Computed values

Formula; Symmetry; System; expt.; Method; Average volume per atom [Å^3/atom]
PtCd2; Fm-3m; -; -; PET-OMat-S (machine-learned potential); 22.5
ZrV2N3; No. 139; -; -; PET-OMAD-S (machine-learned potential); 9.8
AgCuPdGe; No. 216; -; -; GGA-PBEsol; 14.5
cubic diamond (carbon); -; uniaxially strained by -1% along [110]; unstrained C (Fd-3m): volume = 5.67 Å³/atom (323 K, diffraction); SevenNet-0 (machine-learned potential); 5.7
YInGa2O6; P-3m1; +3% biaxial strain in the (0001) plane; -; GGA-PBEsol; 12.2
Ti2Rh3Co3; No. 115; +1.5% biaxial strain parallel to (001); -; GGA-PBE; 13.1
In3AlN4; No. 156; -; -; GGA-PBE; 14.7
OsFeSb3As; No. 6; -; -; GGA-PBEsol; 19.2
Ti2AlSe4; Fd-3m; at 9 GPa; -; PET-OMat-S (machine-learned potential); 19.8
BaPd2As2; No. 12; -; -; GGA-PBE; 22.0
rutile SnO2; P42/mnm; at 6 GPa; SnO2 (P42/mnm) at ambient pressure: volume = 11.92 Å³/atom (diffraction); rigid-ion Morse (force field); 11.7
AuNiBi2; P-3m1; -; -; vdW-DF-C09; 22.4
CaTl2Si2; No. 99; +0.5% biaxial strain parallel to (110); -; GGA-PBEsol; 28.7
TiCo2Al; No. 123; -; -; PW91; 12.4
Al2PAs; No. 160; -; -; MACE-MPA-0+D3(BJ) (machine-learned potential); 21.4
Ga3AlP4; No. 160; -; -; PET-OMAD-S (machine-learned potential); 20.2